| compound | space group | system | functional | remark | result | measured |
|---|---|---|---|---|---|---|
| LiB2C4 | Amm2 | (010) surface, 3.9 Å film | RPBE | - | density of states within about 0.2 eV of the Fermi level 0.490 states/eV per atom | - |
| trigonal magnesium cadmium selenide (MgCdSe2) | P3m1, trigonal | neutral selenium-on-magnesium antisite (Se_Mg), 36-atom cell | DFT-HSE06 | - | calculated widest gap near the Fermi level 1.994 eV; calculated gap between filled and empty levels 1.994 eV | - |
| scheelite-type KO4I | - | - | PET-OMat-S (machine-learned potential) | - | volume 18.6 Å³ per atom | volume = 17.49 Å³/atom (diffraction) |
| hexagonal zirconium sulfide (ZrS2) | P63mc, hexagonal | - | HSE06@PBE | - | calculated band gap 1.77 eV | ZrS2 (1T octahedral layered, P-3m1): band gap = 1.68 eV |
| orthorhombic Na-Sn compound NaSn2 | Fmmm, orthorhombic | (100) surface plane, 11.6 Å film | DFT-PBEsol | doubtful | density of states within about 0.2 eV of the Fermi level 0.377 states/eV per atom | - |
| orthorhombic cobalt tungsten molybdenum silicide (CoWMo2Si8) | Immm, orthorhombic | - | DFT-PBEsol | - | mean distance from Co to its 10 nearest neighbours 2.549 Å | - |
| tetragonal TaSiC2 | P-4m2, tetragonal | phosphorus-on-carbon substitution (P_C), 1 in 16 | DFT-PBEsol | doubtful: it includes the strain energy of another functional's geometry | substitution energy -0.26 eV | - |
| zinc-blende InP | F-43m, cubic | (110) surface plane, 14.5 Å film | PBE+D4 | - | ionization potential 5.29 eV | ionisation energy = 5.77 eV (single crystal, (110) face, 1x1 surface) |
| Cu2InAlO4 | C2/m | (010) surface, 4.5 Å film | DFT (LDA) | - | surface energy 1.25 J/m² | - |
| orthorhombic titanium tungsten germanide (Ti2WGe6) | C222, orthorhombic | - | DFT (LDA) | doubtful: it includes the strain energy of another functional's geometry | formation energy -0.37 eV per atom | - |
| Mo4SeS3Te4 | - | atomically thin sheet | rSCAN | doubtful | electron affinity 4.74 eV | - |
| SnMoS4 | Cm | - | DFT (LDA) | doubtful: it includes the strain energy of another functional's geometry | formation energy -0.48 eV per atom | - |
| monoclinic gold thallium iodide (AuTlI4) | P21/c, monoclinic | atomically thin sheet, 2 layers | DFT-PBE | - | calculated smallest direct gap 0.389 eV | - |
| spinel Ni2GeO4 | - | - | PBE+U | doubtful | calculated band gap 2.25 eV | - |
| Fe2CoNi | P4/mmm | - | DFT-PBEsol | without LO-TO splitting | highest zone-center phonon frequency 261 cm⁻¹ | - |
| trigonal PtPBr | P3m1, trigonal | neutral bromine-on-platinum antisite (Br_Pt), 27-atom cell, from the pure elements | rev-vdW-DF2 | - | formation energy 0.96 eV | - |
| B20 MnSi | - | neutral manganese vacancy (V_Mn), 32-atom cell, Mn-rich | PET-OMat-S (machine-learned potential) | - | formation energy 1.86 eV | - |
| tetragonal platinum thallium silicide (Pt5TlSi) | P4/mmm, tetragonal | indium-on-thallium substitution (In_Tl), under +2.25% of biaxial strain in the (001) plane (on the ordered crystal's own axes), 1 in 4 | DFT-PBEsol | - | substitution energy -1.38 eV | - |
| hexagonal lead telluride (PbTe) | P63/mmc, hexagonal | (010) surface plane, 15.5 Å film | DFT-HSE06 | - | calculated band gap 0.83 eV | bulk PbTe (phase not stated): band gap = 0.3 eV (300 K, direct, at L point) |
| monoclinic magnesium tungsten oxide (Mg3WO6) | P21/c, monoclinic | - | HSE06@PBE | - | calculated band gap 4.99 eV | - |
| NbWS4 | P-6m2 | V substituting for Nb, 1 in 4 | PBE+D3(BJ) | - | lattice constant a 3.208 Å; lattice constant c 11.97 Å; mean distance from the doped site to its 6 nearest neighbours 2.373 Å; change in volume per atom -1.413 % | - |
| Pt | Fm-3m | - | WC | - | density of states within about 0.4 eV of the Fermi level 1.486 states/eV per atom | - |
| orthorhombic Nb-W-Mo compound Nb2WMo3 | Cmm2, orthorhombic | - | PET-OMat-S (machine-learned potential) | without LO-TO splitting | highest zone-center phonon frequency 244 cm⁻¹ | - |
| tetragonal titanium aluminum silicide (Ti4AlSi3) | I4/mmm, tetragonal | - | revPBE | - | density of states within about 0.4 eV of the Fermi level 0.635 states/eV per atom | - |
| orthorhombic CoSbS | Pbca, orthorhombic | (001) surface plane, 17.3 Å film | DFT-PBEsol | - | mean distance to the nearest neighbour 2.273 Å; distance between the film's outermost nuclei 15.48 Å; shortest distance between two atoms 2.048 Å | - |
| rhombohedral IrCo3GeSi3 | R3, rhombohedral | ruthenium-on-iridium substitution (Ru_Ir), 1 in 4 | SevenNet-l3i5 (machine-learned potential) | - | substitution energy 0.08 eV | - |
| gallium selenide (GaSe) | - | neutral selenium vacancy (V_Se) in a sheet, 36-atom cell | DFT-r2SCAN | - | ionization potential 5.76 eV | - |
| monoclinic tungsten molybdenum sulfide (WMoS4) | Cm, monoclinic | atomically thin sheet, 2 layers | DFT (LDA) | doubtful | electron affinity 4.42 eV | - |
| Mg3ZnS3O | Amm2 | neutral Zn vacancy, 32-atom cell, from the pure elements | DFT-PBEsol | doubtful | formation energy 3.33 eV | - |
| A-Gd2O3 | - | (0001) surface plane, 5.8 Å film | DFT-PBEsol | - | electron affinity 2.92 eV | Gd2O3 (Ia-3): electron affinity = 2.5 eV |
| orthorhombic SnSiO4 | Cmmm, orthorhombic | (010) surface plane, 6.4 Å film | HSE06@PBE | - | calculated smallest direct gap 3.400 eV | - |
| tetragonal cobalt nickel silicide (Co2NiSi6) | I4/mmm, tetragonal | (100) surface plane, 7.6 Å film | DFT-PBE | - | work function 4.99 eV | - |